First-principles data

Crystal & Space group & System & Method & Remark & Result & observed \\
\hline
Y$_2$O$_3$ & R$\bar{3}$c & - & PET-MAD-S 1.6 (machine-learned potential) & - & lowest zone-centre optic mode frequency (negative when imaginary) 155.6 cm-1 & - \\
Ni$_3$In$_2$Bi$_2$ & C2/m & - & DFT (PBEsol) & - & calculated bandgap energy 0.00 eV & - \\
SnWO$_5$ & I4mm & - & DFT (PBE) & without LO-TO splitting & highest optical phonon frequency at Γ 990 cm-1 & - \\
ordered AlSe$_{0.75}$S$_{0.25}$ & P3m1 & (0001) in-plane biaxial strain of +1.5% & revPBE+D3(BJ) & - & directionally averaged hole effective mass (harmonic mean) 0.414 m_e; strain energy 3.474 meV/atom; ⟨σ$_∥$⟩ (tension positive) 1.733 GPa & - \\
GeC & R$\bar{3}$m & under 6 GPa pressure & DFT-LDA & doubtful: the gap is so narrow that the bands may be crossed or inverted & calculated bandgap energy 0.13 eV & - \\
Na$_4$MgAu & I422 & - & DFT-LDA & - & electronic density of states near the Fermi level (within about 0.2 eV) 0.396 states/eV per atom & - \\
Pb$_2$CdCl$_6$ & P3m1 & - & DFT-LDA & - & lowest zone-centre optic mode frequency (negative when imaginary) 21.08 cm-1 & - \\
4H-Ge & P63/mmc & +1.5% biaxial strain in the (10-10) plane & DFT (PBEsol) & - & lattice constant c 13.36 Å; density 5.132 g/cc; average distance from each atom to its closest neighbor 2.467 Å; min. Ge–1NN distance 2.467 Å; first-shell Ge bond distance (max.) 2.507 Å; lattice strain perpendicular to the (10$\bar{1}$0) planes -0.794 % & unstrained Ge (4-layer polytype, P63/mmc): a = 3.99, c = 13.107 Å (powder X-ray diffraction refinement); unstrained Ge (α, Fd-3m): density 5.32 g/cm³ \\